Calculated properties

Zn2SeTe (space group P3m1), Ga_{Zn} center (next to 1 Se and 3 Te), site fraction 1/18 by HSE06 => calculated widest band gap in the vicinity of the Fermi level 1.412 eV, calculated ε(lowest unoccupied) − ε(highest occupied) 0.000 eV; vs experimental value: undoped ZnSe0.5Te0.5 (alloy, F-43m): band gap = 2.3 eV
V2SrP4O14 (space group P-1) by HSE06 (remark: doubtful) => calculated widest band gap in the vicinity of the Fermi level 3.146 eV
Ca2MnBr6, sheet by HSE12s => calculated widest band gap in the vicinity of the Fermi level 5.409 eV, calculated ε(lowest unoccupied) − ε(highest occupied) 5.409 eV, largest local magnetic moment (spin contribution) 4.631 Bohr magnetons
TiGeO4 (space group Cm), neutral O vacancy (site 1 of 8), 36-atom cell by DD-r2SCANH => calculated widest band gap in the vicinity of the Fermi level 4.099 eV, calculated ε(lowest unoccupied) − ε(highest occupied) 4.099 eV
AlGaS3 (space group R32), neutral V_{S} center (site 1 of 2), periodic cell with 70 atoms by LDA => calculated widest band gap in the vicinity of the Fermi level 1.130 eV, calculated ε(lowest unoccupied) − ε(highest occupied) 1.130 eV
Sn4PtS10 (space group P-3m1) by HSE06+D3(BJ) => calculated widest band gap in the vicinity of the Fermi level 1.581 eV, calculated ε(lowest unoccupied) − ε(highest occupied) 1.581 eV
Cs2PoCl2Br4 (space group I4/mmm), Bi substituting for Po, 1 in 4 by HSE06 => calculated widest band gap in the vicinity of the Fermi level 2.555 eV, calculated ε(lowest unoccupied) − ε(highest occupied) 0.718 eV, total magnetic moment per cell 1 Bohr magnetons, largest local magnetic moment (spin contribution) 0.139 Bohr magnetons
InBi3Te6 (space group Cmc21), neutral H_{i} center, periodic cell with 40 atoms by HSE06 => calculated widest band gap in the vicinity of the Fermi level 0.880 eV, calculated ε(lowest unoccupied) − ε(highest occupied) 0.000 eV
SnGeSeTe (space group R3m), neutral Te_{Se} center, periodic cell with 28 atoms by mBJ => calculated widest band gap in the vicinity of the Fermi level 0.645 eV, calculated ε(lowest unoccupied) − ε(highest occupied) 0.645 eV
CrMg3N4 (space group Pmn21), Si_{N} center (site 1 of 3), x_Si = 6.25% by HISS (remark: doubtful) => calculated widest band gap in the vicinity of the Fermi level 1.324 eV
AlSCl (space group P21/m), neutral S-on-Cl antisite, 48-atom cell by HSE06+D3(BJ) => calculated widest band gap in the vicinity of the Fermi level 2.085 eV, calculated ε(lowest unoccupied) − ε(highest occupied) 1.975 eV, total magnetic moment per cell 1 Bohr magnetons, largest local magnetic moment (spin contribution) 0.557 Bohr magnetons
Al3GaAs3Sb (space group Amm2), Be_{Al} center (next to 2 As and 2 Sb), site fraction 1/12 by HSE06 => calculated widest band gap in the vicinity of the Fermi level 0.609 eV, calculated ε(lowest unoccupied) − ε(highest occupied) 0.000 eV
chalcopyrite ZnSiAs2 (space group I-42d), Ru substituting for Si, 1 in 8 by HSE12 => calculated widest band gap in the vicinity of the Fermi level 1.400 eV, calculated ε(lowest unoccupied) − ε(highest occupied) 1.400 eV; vs experimental value: undoped ZnSiAs2 (chalcopyrite, I-42d): band gap = 1.7 eV (300 K, direct)
Ruddlesden-Popper TiSr2O4 by MN15 => calculated widest band gap in the vicinity of the Fermi level 5.302 eV, calculated ε(lowest unoccupied) − ε(highest occupied) 5.302 eV; vs experimental value: band gap = 3.52 eV (powder, 295 K, diffuse reflectance)
Zn2Cd5Te7 (space group R3m), Se_{Te} center (site 5 of 7), site fraction 1/21 by r2SCAN0 => calculated widest band gap in the vicinity of the Fermi level 2.483 eV, calculated ε(lowest unoccupied) − ε(highest occupied) 2.483 eV
Cd5STe4 (space group I-4m2) by optB88-vdW => calculated widest band gap in the vicinity of the Fermi level 0.455 eV, calculated ε(lowest unoccupied) − ε(highest occupied) 0.455 eV